Simulation summary

## MoSSe [No. 187], uniaxially strained by -1% along [0001]
GFN1-xTB (tight binding) results
remark: doubtful: it relaxed to a cell whose proportions differ from the given one's by over 8%
elastic strain energy: 0.441 meV atom⁻¹
σ_uniaxial (tensile > 0): -0.802 GPa

## ordered Sn₀.₂₅Si₀.₇₅O₂ [No. 10]
vdW-DF results
hole eff. mass (directional harmonic avg.): 1.403 m₀

## SnSSe, freestanding sheet, biaxial strain ε_∥ = +3%
DFT (PBE) results
remark: doubtful
ionization energy: 6.36 eV

## tetragonal CsPb2Cl5 [I4/mcm], at 3 GPa
DFT (PBEsol) results
theoretical band gap: 3.55 eV
expt.: CsPb2Cl5 (tetragonal layered, I4/mcm) at ambient pressure: optical gap 4.27 eV (optical absorption)

## TaSiC₂ [No. 156]
DFT (PBEsol) results
formation energy per atom: 0.36 eV per atom

## C15 HfV2 [Fd-3m], +2% biaxial strain in the (001) plane
rSCAN results
average DOS within approximately ±0.2 eV of the Fermi level: 2.076 states/eV per atom

## MgSn₂Zn₅Te₈ [No. 156]
DFT (PBE) results
volumetric mass density: 4.996 g/cm³
average distance from each atom to its closest neighbor: 2.735 angstrom
lattice constant a: 4.405 angstrom
lattice parameter c: 31.84 angstrom
mean bond length between the Sn site and its 4 nearest neighbours: 3.119 angstrom

## B2 W₀.₅Mo₀.₅ [No. 221], uniaxially strained by -3% along [111]
DFT (LDA) results
average DOS within approximately ±0.2 eV of the Fermi level: 0.527 states/eV per atom
elastic strain energy: 16.14 meV atom⁻¹
σ_uniaxial (tensile > 0): -11.65 GPa

## lithium aluminum tetrabromide [No. 65]
PBE+D3(BJ) results
conduction-band effective mass: 0.33 m₀

## TiSnSe₄ [No. 10]
DFT (LDA) results
formation energy per atom: -0.68 eV per atom

## RbGeBrI₂ [No. 8], uniaxially strained by +3.6% along [001]
DFT (PBE) results
volume: 45.8 Å^3/atom

## Y₂Mn₂O₇ [No. 227], (001)-layered antiferromagnetic order
DFT (PBE) results
largest on-site spin moment: 2.883 μ_B

## Li₄CaCdGe₂ [No. 166]
DFT (PBEsol) results
average DOS within approximately ±0.2 eV of the Fermi level: 0.242 states/eV per atom

## Co₅Ge₃C [No. 193]
DFT (PBE) results
formation energy per atom: -0.02 eV per atom

## WAg [No. 221]
LAK results
formation energy per atom: 1.50 eV per atom

## stannite copper cadmium tin selenide, +1% biaxial strain in (001), no Poisson relaxation
DFT (LDA) results
elastic strain energy: 2.078 meV atom⁻¹
mean in-plane stress (negative in compression): 1.388 GPa